niobium phosphide NbP4 (C2/c)
functional: PBEsol
bulk modulus K: 129 GPa

Ru-Ti compound RuTi (R-3m)
functional: PBEsol
bulk modulus K: 234 GPa

Ti-Fe-Co-Ga compound TiFeCoGa (F-43m)
functional: r2SCAN
bulk modulus K: 212 GPa

palladium telluride PdTe2 (Pa-3)
functional: PET-OMAD-S (machine-learned potential)
bulk modulus K: 81 GPa
observed: PdTe2 (trigonal layered CdI2-type, P-3m1): bulk modulus 62.9 GPa (powder, 300 K, high-pressure XRD)

CsSrSb2As2 (Pm)
functional: PBEsol
bulk modulus K: 27 GPa

ZrTiZnIn (P4mm)
functional: HSE06
bulk modulus K: 105 GPa

YAgSSe (Cmm2)
functional: PBEsol
bulk modulus K: 64 GPa

strontium titanium niobium oxide Sr2TiNbO6 (I4/m)
functional: PET-OMAD-S (machine-learned potential)
bulk modulus K: 171 GPa

magnesium titanium niobium oxide Mg2TiNbO6 (R3)
functional: MACE-MPA-0 (machine-learned potential)
bulk modulus K: 166 GPa

Mg2LaScMn4Al2 (C222)
functional: PET-OMat-S (machine-learned potential)
bulk modulus K: 69 GPa

Ba-Sr-Sn compound BaSr7Sn16 (Pm)
functional: r2SCAN
bulk modulus K: 25 GPa

Zr-Ag-Cd compound ZrAgCd2 (P4/mmm)
functional: MACE-MPA-0 (machine-learned potential)
bulk modulus K: 68 GPa

LaInF6 (Fm-3m)
functional: PET-MAD-S 1.6 (machine-learned potential)
bulk modulus K: 74 GPa

iron niobium fluoride FeNbF6 (Fm-3m)
functional: PET-OMat-S (machine-learned potential)
bulk modulus K: 72 GPa

cesium silver iridium chloride Cs2AgIrCl6 (P-3m1)
functional: PET-OMAD-S (machine-learned potential)
bulk modulus K: 9 GPa

Mg2Cd2STe3 (Pmm2)
functional: rVV10+SOC
bulk modulus K: 39 GPa

calcium hafnium zirconium antimonide Ca2HfZrSb4 (P2/m)
functional: HSE06
bulk modulus K: 59 GPa

ZnTlAs3O6 (R3)
functional: PBEsol
bulk modulus K: 24 GPa

LaAgZn2 (R-3m)
functional: PET-OMat-S (machine-learned potential)
remark: doubtful: it relaxed to a cell whose proportions differ from the given one's by over 8%
bulk modulus K: 53 GPa

IrGa2 (Fm-3m)
functional: PET-OMAD-S (machine-learned potential)
bulk modulus K: 138 GPa

Nb3Al5As (C2)
functional: HSE06
bulk modulus K: 143 GPa

Zr-Nb-In compound Zr2NbIn (P4/mmm)
functional: PBEsol
bulk modulus K: 115 GPa

Y4Zr2C5N (Cm)
functional: PBEsol
bulk modulus K: 166 GPa

CsMg2Cd2P3 (R-3m)
functional: PBEsol
bulk modulus K: 44 GPa